First-principles data

At the r2SCAN level, Ga4B3N6P (R3m) shows a lattice constant a of 3.038 Å, a lattice constant c of 52.29 Å, a density of 5.080 g/cm³ and a mean distance to the nearest neighbour of 1.736 Å.
At the r2SCAN level, La3TiAl2O9 (P-3m1) shows a lattice constant a of 5.415 Å, a lattice constant c of 6.688 Å, a density of 6.478 g/cm³ and a mean distance to the nearest neighbour of 2.054 Å.
According to PBEsol, tetragonal KMnF3 (I4/mcm) ([001] axis strained uniaxially by +1.5%) (remark: not the ground state) has a lattice constant a of 5.836 Å, a lattice constant c of 8.543 Å, a density of 3.448 g/cm³, a mean distance to the nearest neighbour of 2.231 Å, a shortest distance from F to its first shell of neighbours of 2.091 Å and a longest distance from F to its first shell of neighbours of 2.136 Å. When unstrained KMnF3 (perovskite, Pm-3m) is measured, the density is 3.42 g/cm³. When unstrained KMnF3 (tetragonal, below Tc1, I4/mcm) is measured, a = 5.885, c = 8.376 Å (95 K).
According to r²SCAN+D3(BJ), C12H16CdN2O8 (C2/m) (under 3 GPa pressure) has a lattice constant a of 13.61 Å, a lattice constant b of 6.319 Å, a lattice constant c of 8.437 Å, a density of 2.180 g/cm³, a mean distance to the nearest neighbour of 1.137 Å and a shortest distance from C to its first shell of neighbours of 1.078 Å.
According to r2SCAN, IrCu2Al4 (Cmmm) (under 3 GPa pressure) has a lattice constant a of 6.045 Å, a lattice constant b of 8.044 Å, a lattice constant c of 4.047 Å, a density of 7.211 g/cm³, a mean distance to the nearest neighbour of 2.511 Å and a shortest distance from Cu to its first shell of neighbours of 2.508 Å.
According to PBEsol, Cs2RbAgF6 (Fm-3m) has a lattice constant a of 9.345 Å, a density of 4.664 g/cm³ and a mean distance to the nearest neighbour of 2.381 Å.
At the r²SCAN+rVV10 level, GePb8C3 (P3m1) (biaxial ε∥ = +1%, (0001) plane) shows a lattice constant a of 3.658 Å, a lattice constant c of 27.44 Å, a density of 9.224 g/cm³, a mean distance to the nearest neighbour of 2.451 Å, a shortest distance from C to its first shell of neighbours of 1.848 Å and a longest distance from C to its first shell of neighbours of 2.286 Å.
According to r2SCAN, HfTiZr2Ta4Ge4 (P4mm) has a lattice constant a of 3.854 Å, a lattice constant c of 14.68 Å, a density of 10.84 g/cm³, a mean distance to the nearest neighbour of 2.745 Å, a shortest distance from Hf to its first shell of neighbours of 2.791 Å and a longest distance from Hf to its first shell of neighbours of 2.799 Å.
At the r2SCAN level, Sc4Ni6SiGe (P-3m1) shows a lattice constant a of 4.983 Å, a lattice constant c of 7.745 Å, a density of 6.309 g/cm³, a mean distance to the nearest neighbour of 2.526 Å, a shortest distance from Ge to its first shell of neighbours of 2.457 Å and a longest distance from Ge to its first shell of neighbours of 2.457 Å.
At the r2SCAN level, La6CuAuAl6Si4 (P-62m) (biaxial ε∥ = +1.5%, (0001) plane) shows a lattice constant a of 7.369 Å, a lattice constant c of 8.733 Å, a density of 5.532 g/cm³, a mean distance to the nearest neighbour of 2.867 Å, a shortest distance from Al to its first shell of neighbours of 2.704 Å and a longest distance from Al to its first shell of neighbours of 2.939 Å.
According to r2SCAN, Hf3IrAu2Al3 (P-62m) has a lattice constant a of 6.697 Å, a lattice constant c of 4.093 Å, a density of 12.56 g/cm³, a mean distance to the nearest neighbour of 2.648 Å, a shortest distance from Au to its first shell of neighbours of 2.599 Å and a longest distance from Au to its first shell of neighbours of 2.879 Å.
At the r2SCAN level, triclinic CuWO4 (P-1) shows a lattice constant a of 4.691 Å, a lattice constant b of 4.896 Å, a lattice constant c of 5.875 Å, a density of 7.743 g/cm³, a mean distance to the nearest neighbour of 1.854 Å and a shortest distance from W to its first shell of neighbours of 1.787 Å. As measured, CuWO4 (P-1) has a = 4.71, b = 5.845, c = 4.888 Å (on the paper's own axes) and a density of 7.5 g/cm³ (298 K).
According to HSE06, AgGaS2 (P3m1) ([11-20] axis strained uniaxially by +3%) has a lattice constant a of 3.569 Å, a lattice constant c of 6.830 Å, a density of 5.220 g/cm³, a mean distance to the nearest neighbour of 2.398 Å, a shortest distance from Ag to its first shell of neighbours of 2.443 Å and a longest distance from Ag to its first shell of neighbours of 2.881 Å. In experiments on unstrained AgGaS2 (chalcopyrite, I-42d), the density is 4.72 g/cm³ (X-ray).
According to HSE06+D3, Ga2TeS (R3m) has a lattice constant a of 3.853 Å, a lattice constant c of 24.64 Å, a density of 4.704 g/cm³, a mean distance to the nearest neighbour of 2.468 Å, a shortest distance from Ga to its first shell of neighbours of 2.416 Å and a longest distance from Ga to its first shell of neighbours of 2.601 Å.
According to rev-vdW-DF2, Mo2Se3Te (P-6m2) has a lattice constant a of 3.359 Å, a lattice constant c of 26.57 Å, a density of 7.119 g/cm³ and a mean distance to the nearest neighbour of 2.590 Å.
According to HSE06, LiCu3ZrTe4 (P-43m) has a lattice constant a of 6.203 Å, a density of 5.561 g/cm³, a mean distance to the nearest neighbour of 2.682 Å, a shortest distance from Li to its first shell of neighbours of 2.675 Å and a longest distance from Li to its first shell of neighbours of 2.675 Å.
At the r2SCAN level, Cr8Ir (I4/mmm) ([001] axis strained uniaxially by -3%) shows a lattice constant a of 8.656 Å, a lattice constant c of 2.757 Å, a density of 9.777 g/cm³, a mean distance to the nearest neighbour of 2.381 Å, a shortest distance from Ir to its first shell of neighbours of 2.555 Å and a longest distance from Ir to its first shell of neighbours of 2.907 Å.
According to r2SCAN, Ti5Co6Ni (Immm) (under 4.5 GPa pressure) has a lattice constant a of 3.964 Å, a lattice constant b of 6.171 Å, a lattice constant c of 11.82 Å, a density of 7.486 g/cm³, a mean distance to the nearest neighbour of 2.435 Å and a shortest distance from Ni to its first shell of neighbours of 2.580 Å.
According to r2SCAN, Zr4MoGa3 (I4/mcm) (under 16 GPa pressure) has a lattice constant a of 10.34 Å, a lattice constant c of 5.074 Å, a density of 8.204 g/cm³, a mean distance to the nearest neighbour of 2.669 Å, a shortest distance from Ga to its first shell of neighbours of 2.537 Å and a longest distance from Ga to its first shell of neighbours of 2.931 Å.
At the r2SCAN level, CrRu2Ir6 (C2/m) (biaxial ε∥ = +0.8%, (001) plane) shows a lattice constant a of 14.17 Å, a lattice constant b of 2.729 Å, a lattice constant c of 6.691 Å, a density of 18.62 g/cm³, a mean distance to the nearest neighbour of 2.632 Å and a shortest distance from Ru to its first shell of neighbours of 2.604 Å.
At the HSE06+D3 level, Al6Se5S (P3m1) (biaxial ε∥ = -1.5%, (0001) plane) shows a lattice constant a of 3.648 Å, a lattice constant c of 25.16 Å, a density of 3.372 g/cm³, a mean distance to the nearest neighbour of 2.402 Å, a shortest distance from Se to its first shell of neighbours of 2.416 Å and a longest distance from Se to its first shell of neighbours of 2.416 Å.
At the r2SCAN level, Sn3Bi4 (P-43m) (at 2 GPa) shows a lattice constant a of 6.313 Å, a density of 7.868 g/cm³, a mean distance to the nearest neighbour of 2.911 Å and a mean distance from the Bi site to its 3 nearest neighbours of 2.911 Å.
According to HSE06, Rb2K2AuBr2Cl (P2/m) has a lattice constant a of 8.335 Å, a lattice constant b of 4.782 Å, a lattice constant c of 8.363 Å, a density of 3.391 g/cm³, a mean distance to the nearest neighbour of 3.367 Å and a β of the conventional cell of 109.6 °.
At the r2SCAN level, Zr5Si4 (R-3m) (+2.25% biaxial strain in the (0001) plane) shows a lattice constant a of 4.050 Å, a lattice constant c of 38.98 Å, a density of 5.114 g/cm³, a mean distance to the nearest neighbour of 2.673 Å, a shortest distance from Si to its first shell of neighbours of 2.615 Å and a longest distance from Si to its first shell of neighbours of 2.778 Å. When unstrained Zr5Si4 (P41212) is measured, the density is 5.682 g/cm³ (X-ray).
At the rVV10 level, C22H12N2O2S (P-1) (under 1.5 GPa pressure) shows a lattice constant a of 6.824 Å, a lattice constant b of 10.29 Å, a lattice constant c of 10.43 Å, a density of 1.714 g/cm³, a mean distance to the nearest neighbour of 1.206 Å and a shortest distance from H to its first shell of neighbours of 1.081 Å. In the lab, C22H12N2O2S (P-1) shows a = 7.175, b = 10.612, c = 10.682 Å (173.1 K, X-ray diffraction, on the paper's own axes).
According to PBEsol, TiCoNiCu (Pmmm) has a lattice constant a of 3.337 Å, a lattice constant b of 3.616 Å, a lattice constant c of 3.791 Å, a density of 8.314 g/cm³ and a mean distance to the nearest neighbour of 2.460 Å.
At the r2SCAN level, La4AsTe3 (R-3m) shows a lattice constant a of 4.504 Å, a lattice constant c of 45.12 Å, a density of 6.369 g/cm³ and a mean distance to the nearest neighbour of 3.170 Å.
According to PBEsol, cubic Laves phase ScCo2 (ferromagnetic configuration) has a lattice constant a of 6.789 Å, a density of 6.912 g/cm³ and a mean distance to the nearest neighbour of 2.538 Å. When ScCo2 (C15 Cu2Mg type, Fd-3m) is measured, a = 6.921 Å.
At the r2SCAN level, YB2C2 (P4/mbm) shows a lattice constant a of 5.337 Å, a lattice constant c of 3.584 Å, a density of 4.377 g/cm³ and a mean distance to the nearest neighbour of 1.753 Å. Measurements on it find a = 5.351, c = 3.561 Å (powder X-ray diffraction).
At the r²SCAN+rVV10 level, Sc2SeTe2 (R-3m) (+1.6% biaxial strain in the (0001) plane) shows a lattice constant a of 4.059 Å, a lattice constant c of 29.53 Å, a density of 5.013 g/cm³, a mean distance to the nearest neighbour of 2.840 Å, a shortest distance from Sc to its first shell of neighbours of 2.828 Å and a longest distance from Sc to its first shell of neighbours of 2.888 Å.
At the r²SCAN+D3(BJ) level, C10H24Cu2N4O8 (P-1) (under 0.5 GPa pressure) (remark: not the ground state; doubtful: two programs disagree under rVV10) shows a lattice constant a of 6.032 Å and a lattice constant c of 8.126 Å.
At the r2SCAN level, Ba6Zn2HgIn3 (Immm) (remark: doubtful: the k-mesh, or the interpolation on it, may be too coarse) shows a lattice constant a of 5.932 Å, a lattice constant b of 8.413 Å and a lattice constant c of 17.80 Å.